MgZrRuRh in P-43m, no. 215 by PBEsol -> density of states N(E) averaged over approximately E$_F$ ± 0.4 eV 0.482 states/eV per atom, G$_H$ 76.21 GPa, VRH Young's modulus 196.7 GPa, maximum zone-centre vibrational frequency of the computational cell 317.0 1/cm, Poisson's ratio ν$_H$ in the Hill approximation 0.291, isotropic aggregate V$_P$ 5.556 km s⁻¹
C$_6$H$_8$As$_2$ in P2$_1$/c, no. 14, at 4 GPa by HISS+SOC -> CBM effective mass 0.50 m_0
CuBC$_4$N$_4$ (copper(I) tetracyanoborate) in P-43m, no. 215 by LDA (remark: doubtful) -> m$_h$* (harmonic average over directions) 4.787 m_0
Ba$_2$CaS$_3$ in P-3m1, no. 164 by PBEsol+D3(BJ) -> mean atomic volume 28 Å³/atom
In$_5$GaAs$_3$Sb$_3$ in Pmm2, no. 25 by r2SCAN -> formation enthalpy -0.3 eV per atom
Pb2Pd3O5 in Cmmm, at 15 GPa by OFR2 -> theoretical band gap E$_g$ 0.0 eV
AuGaSe$_2$ in Ibam, no. 72 by PET-OMat-S+D3(BJ) (machine-learned potential) -> mean atomic volume 22 Å³/atom
AgAuCu$_3$In in P-3m1, no. 164, P-3m1 order with 0% unlike pairs by r2SCAN+D3(BJ)-ATM+SOC -> formation enthalpy 0.0 eV per atom
Nb3Cr3Ge2 in R32 by PET-OMat-S (machine-learned potential) -> frequency of the lowest Γ-point optical mode (negative values denote imaginary frequencies) 128.4 1/cm
InAl$_3$P$_4$ in Amm2, no. 38, +1% biaxial strain in the (100) plane by PBEsol -> frequency of the lowest Γ-point optical mode (negative values denote imaginary frequencies) 67.27 1/cm, average ε$_∞$ 8.952, zero-frequency electronic refractive index (directional average) 2.992
GeBi$_2$Se$_4$, two-dimensional structure by HSE12s -> theoretical band gap E$_g$ 0.4 eV
Mg$_2$Hf$_2$SbAs in Cmcm, no. 63, -1% biaxial strain in the (001) plane by r2SCAN+D3(BJ)-ATM -> mean atomic volume 21 Å³/atom
C16H24Cl2N2O4 in P-1 by r2SCAN+D3(BJ) -> mean atomic volume 8 Å³/atom; vs experimental value: volume 8.71 Å³/atom (100 K, diffraction)
VRe in P2$_1$/m, no. 11, +3% shear strain between [010] and [100] by MVS -> theoretical band gap E$_g$ 0.0 eV
TiTe$_3$ (titanium tritelluride) in P2$_1$/m, no. 11, +1.5% uniaxial strain along [100] by rev-vdW-DF2 -> mean atomic volume 27 Å³/atom
Cr$_{11}$Si$_5$ in Pm-3m, no. 221 by MACE-MPA-0 (machine-learned potential) -> B$_0$ 194 GPa
Ni$_6$IrCo in P4/mmm, no. 123 by MACE-MPA-0 (machine-learned potential) -> formation enthalpy 0.0 eV per atom
Ti$_6$GaN in R-3, no. 148 by HSE06 -> theoretical band gap E$_g$ 0.0 eV
BeHgZn3Te5 in Imm2 by PBEsol -> mean atomic volume 28 Å³/atom
MnFeHfSn2 in I-4m2 by HSE06 -> formation enthalpy 0.0 eV per atom
Sc$_3$As$_2$S in P-3m1, no. 164 by r2SCAN -> lattice constant a 3.820 Å, unit-cell parameter c 9.342 Å, density 4.455 g/cm^3, average nearest-neighbor distance ⟨d$_{NN}$⟩ 2.692 Å
SrPdIn$_3$Ga in Cm, no. 8, -0.5% uniaxial strain along [010] by HSE06 -> theoretical band gap E$_g$ 0.0 eV
BaPbAl$_4$S$_8$ in P422, no. 89, -1.5% biaxial strain in the (100) plane by r2SCAN -> theoretical band gap E$_g$ 3.5 eV
nickeline (nickel arsenide), +2.25% biaxial strain in the (0001) plane by r2SCAN -> density of states N(E) averaged over approximately E$_F$ ± 0.2 eV 0.567 states/eV per atom, mean Fermi speed 5.462 10⁵ m/s, strain energy 11.22 meV per atom, mean biaxial stress (tension positive) 5.407 GPa